orthorhombic YF3 (Pnma): calculated and measured properties

Cohesive energy. In the lab it is 6.14 eV per atom (heats of formation). Calculations give 6.02 eV/atom with RPA, on the r²SCAN structure, 6.18 eV/atom with r2SCAN, 6.3 eV/atom with diffusion Monte Carlo, on the r²SCAN structure and 6.29 eV/atom with r²SCAN+rVV10.

Static dielectric constant. Measurements give 9.723 (along b, 295 K, polarized infrared reflectance), 15.8 (along c, 295 K, polarized infrared reflectance) and 8.573 (along a, 295 K, polarized infrared reflectance). Calculations give 10.7 with r2SCAN.

Volume. Experiment gives 11.96 Å³/atom (diffraction). Calculations give 11.33 Å³/atom with LDA, 11.87 Å³/atom with r²SCAN+D3, 12.31 Å³/atom with PBE+D3, 11.8 Å³/atom with PBEsol, 12.25 Å³/atom with PBE0, 11.94 Å³/atom with vdW-DF-cx, 12.94 Å³/atom with PBE, 11.97 Å³/atom with r2SCAN, 12.37 Å³/atom with HSE06, 12.89 Å³/atom with PET-OMat (a learned potential that was trained on PBE), at its own relaxed structure and not DFT's, 11.65 Å³/atom with HSEsol, 12.87 Å³/atom with vdW-DF2, 13.08 Å³/atom with MACE-MPA-0 (a learned potential that was trained on PBE), at its own relaxed structure and not DFT's and 13.26 Å³/atom with BEEF-vdW.

Density. In the lab it is 5.069 g/cm³, 5 g/cm³ (orthorhombic) and 5.07 g/cm³. Calculations give 5.13 g/cm³ with HSE06+D3, 5.12 g/cm³ with r²SCAN+rVV10, 5.13 g/cm³ with r²SCAN0, 4.9 g/cm³ with HSE06 and 5.06 g/cm³ with r2SCAN.

Formation energy. Measurements give -1720 kJ/mol, or -4.45 eV/atom (formation enthalpy, 298 K, thermochemical tables). Calculations give -4.507 eV/atom with PET-MAD (a learned potential that was trained on r²SCAN), at its own relaxed structure and not DFT's, -4.161 eV/atom with PBEsol, -4.116 eV/atom with PBE, -4.486 eV/atom with r2SCAN, -4.438 eV/atom with LDA, -4.237 eV/atom with vdW-DF-cx, -4.517 eV/atom with r²SCAN+D3, -4.582 eV/atom with LAK, -4.262 eV/atom with BEEF-vdW, with its ensemble's spread, -4.314 eV/atom with optB86b-vdW, -4.34 eV/atom with PBE0, -4.26 eV/atom with BLYP, -4.41 eV/atom with RPA, on the r²SCAN structure and -4.325 eV/atom with HSE06.